DFT results

[PBEsol] Na6SiTe (space group Pmmm, No. 47): volume = 37.1 Å³/atom
[PBEsol] MnNi (space group R-3m, No. 166) (remark: doubtful): volume = 10.3 Å³/atom; vs observed: MnNi (P4/mmm): volume 11.89 Å³/atom (diffraction)
[SevenNet-0 (machine-learned potential)] LiScF4 (space group R-3m, No. 166): volume = 11.5 Å³/atom
[MACE-MPA-0 (machine-learned potential)] Cu12Sn3Sb (space group Pmm2, No. 25): volume = 14.5 Å³/atom
[PET-OMAD-S (machine-learned potential)] GaAl (space group Cmmm): volume = 17.1 Å³/atom
[r²SCAN+rVV10] InTe (space group P-6m2, No. 187): volume = 35.9 Å³/atom; vs observed: InTe (Fm-3m): volume 29.22 Å³/atom (diffraction)
[PET-MAD-S 1.6+D3(BJ) (machine-learned potential)] Janus SnSSe (space group P3m1, No. 156): volume = 24.4 Å³/atom
[MACE-MPA-0 (machine-learned potential)] NaLiV2Se4 (space group P2/m, No. 10): volume = 20.4 Å³/atom
[PBE] BaFeF4 (space group Cmc21), no spin: volume = 14.8 Å³/atom; vs observed: BaFeF4 (Cmc21): volume 15.33 Å³/atom (diffraction)
[PBEsol] ScP2S4I (space group P4/mmm, No. 123): volume = 23.9 Å³/atom
[PBE] rocksalt InN (space group Fm-3m, No. 225): volume = 13.0 Å³/atom; vs observed: InN (P63mc): volume 15.39 Å³/atom (diffraction)
[rigid-ion Morse (force field)] Sr2ZrTiO6 (space group P4/mmm), at 6 GPa: volume = 12.8 Å³/atom
[PBEsol] HfTiC2O8 (space group I-4m2, No. 119), P = 1.5 GPa: volume = 8.7 Å³/atom
[r2SCAN] Pt5Rh3 (space group I4/mmm, No. 139), ε_biax = +1% in the (001) plane: volume = 14.8 Å³/atom
[MACE-MPA-0 (machine-learned potential)] MnCo3PbSi3 (space group R3, No. 146): volume = 13.0 Å³/atom
[SevenNet-0 (machine-learned potential)] PX-phase PbTiO3: volume = 15.4 Å³/atom; vs observed: volume 14.65 Å³/atom (293 K, diffraction)
[PBE] Ca3BiVO7 (space group I4mm, No. 107): volume = 14.4 Å³/atom
[r2SCAN] TiWO5 (space group Amm2, No. 38): volume = 12.9 Å³/atom
[MACE-MPA-0 (machine-learned potential)] InSb (space group Pmmn, No. 59): volume = 28.3 Å³/atom; vs observed: InSb (F-43m): volume 33.85 Å³/atom (diffraction)
[PBE] ordered NiS0.5Se0.5 (space group P-6m2, No. 187), P = 4.5 GPa: volume = 14.1 Å³/atom
[MACE-MPA-0 (machine-learned potential)] LiAgF2 (space group R-3m, No. 166): volume = 12.7 Å³/atom
[PBE+D3] InGaAlSb3 (space group Cm, No. 8): volume = 31.7 Å³/atom
[rev-vdW-DF2] RuO4 (space group C2/c), at 2 GPa: volume = 13.7 Å³/atom
[PBEsol] MgScGaSnN4 (space group Pm, No. 6): volume = 13.3 Å³/atom